When LiYTe2 [P-3m1] is calculated with DFT-r2SCAN, the volume is 29.0 Å³ per atom.
When stannous chlorofluoride [Pnma] is calculated with DFT-r2SCAN, the volume is 23.4 Å³ per atom. As measured, it has a volume of 22.59 Å³/atom (diffraction).
We ran r2SCAN+rVV10 on HgAu$_{2}$Se$_{2}$ [C2/m] and found that its volume is 26.5 Å³ per atom.
When K$_{2}$NiFeO$_{4}$ [I$\bar{4}$] is calculated with r2SCAN+U, the volume is 15.3 Å³ per atom.
When KHgF$_{3}$ [Pm$\bar{3}$m] is calculated with DFT-r2SCAN, the volume is 18.4 Å³ per atom. In the lab, KHgF3 (Cmmm) shows a volume of 17.15 Å³/atom (diffraction).
We ran DFT-r2SCAN on SrPa$_{2}$O$_{6}$ [P6$_{3}$/mmc] and found that its volume is 14.3 Å³ per atom.
We ran r2SCAN+U on KYTi$_{2}$O$_{6}$ [Pmc2$_{1}$] and found that its volume is 11.6 Å³ per atom.
We ran HSE06+D3 on yttrium oxide fluoride [R$\bar{3}$m] (without spin polarization) and found that its volume is 13.2 Å³ per atom.
When RaZnTe$_{2}$ [I$\bar{4}$m2] is calculated with DFT-r2SCAN, the volume is 34.5 Å³ per atom.
We ran DFT-r2SCAN on Ti2Co3Sn [P-3m1] and found that its volume is 13.7 Å³ per atom.
We ran DFT-r2SCAN on VGa [Pmma] and found that its volume is 14.4 Å³ per atom.
When Rb$_{2}$YbZnF$_{6}$ [Fm$\bar{3}$m] is calculated with DFT-r2SCAN, the volume is 16.1 Å³ per atom.
When LaMnB$_{4}$C [Cmmm] is calculated with DFT-r2SCAN, the volume is 10.8 Å³ per atom.
When ordered NaGe$_{0.5}$Si$_{0.5}$ [C2/c] is calculated with DFT-r2SCAN, the volume is 24.1 Å³ per atom.
We ran r2SCAN+U on CuCoO$_{2}$ [C2/m] and found that its volume is 9.9 Å³ per atom. In experiments on CuCoO2 (R-3m), the volume is 10.05 Å³/atom (diffraction).
When cerium orthotantalate [Cmc2$_{1}$] is calculated with DFT-PBE, the volume is 13.9 Å³ per atom. Measurements on CeTaO4 (P21/c) find a volume of 13.36 Å³/atom (diffraction).
We ran r2SCAN+rVV10 on K$_{2}$Sc$_{2}$GeSe$_{5}$ [R3m] and found that its volume is 25.2 Å³ per atom.
We ran DFT-r2SCAN on Cs$_{2}$AuO [Pnnm] and found that its volume is 30.4 Å³ per atom.
When Li$_{10}$Ge$_{5}$IrO$_{18}$ [P2/c] is calculated with DFT-r2SCAN, the volume is 9.1 Å³ per atom.
When CrTiO3 [Cmmm] is calculated with r2SCAN+U, the volume is 10.9 Å³ per atom.
When perovskite CdVO3 [Pnma] is calculated with r2SCAN+U, the volume is 10.7 Å³ per atom.
We ran r2SCAN+U on vanadium(IV) oxide [C2/m] and found that its volume is 13.7 Å³ per atom. In experiments on VO2 (P21/c), the volume is 9.79 Å³/atom (diffraction).
We ran r2SCAN+rVV10 on Ni(OH)2 [R-3m] and found that its volume is 7.7 Å³ per atom. In the lab, Ni(OH)2 (P-3m1) shows a volume of 7.80 Å³/atom (293 K, diffraction).
When Li$_{5}$Yb$_{2}$Bi$_{2}$As [I4mm] is calculated with r2SCAN+rVV10, the volume is 20.9 Å³ per atom.